Calculated properties

hexagonal diamond (C), biaxially strained by -0.8% in the (0001) plane by GGA-PBE → a 2.493 angstrom, c-axis lattice parameter 4.183 angstrom, density 3.544 g cm⁻³, average nearest-neighbor distance ⟨dNN⟩ 1.532 angstrom, minimum first-shell distance around C 1.532 angstrom, longest center-to-vertex distance in the C coordination polyhedron 1.566 angstrom; vs measured: unstrained C (P63/mmc): a = 2.49, c = 4.144 Å (diffraction); unstrained C (phase not stated): density 3.52 g/cm³ (denser of two forms listed)
triclinic hafnium titanium nitride HfTi5N6 in P-1, biaxially strained by -1.2% in the (100) plane by r²SCAN → a 3.000 angstrom, lattice parameter b 5.996 angstrom, c-axis lattice parameter 6.822 angstrom, density 7.147 g cm⁻³, average nearest-neighbor distance ⟨dNN⟩ 2.093 angstrom, minimum first-shell distance around Hf 2.156 angstrom